Calculated properties

orthorhombic CsPbBr3(010) surface, d_slab = 9.1 Å by optB88-vdW (remark: doubtful: it includes the strain energy of another functional's geometry) => surface energy 0.4 J/m2
ZrO2 (Pca21) by MACE-MPA-0+D3(BJ) (machine-learned potential) => volume 12 Å³/atom; vs experimental value: volume = 11.28 Å³/atom (diffraction)
ZrSiC2 (R3m), neutral Si vacancy, 28-atom cell by DFT-PBE => mean outward shift of the defect site's first shell of neighbours 0.468 Å, largest shift of a host atom 0.558 Å
GeSb2Se2Te2 (R3m) by DFT (LDA) => formation energy -0.1 eV/atom